Ba2SrS3 (P-3m1)
functional: PBEsol
average volume per atom: 30.0 Å³/atom

In₂GaAl₃P₆ (P3m1)
functional: PET-OMat-S (machine-learned potential)
average volume per atom: 22.6 Å³/atom

Ca₄SeSF₄ (C2/m)
functional: SCAN+rVV10
average volume per atom: 17.7 Å³/atom

AgAl (Pnma)
functional: PBEsol
average volume per atom: 16.8 Å³/atom
observed: AgAl (R-3m): volume = 17.18 Å³/atom (diffraction)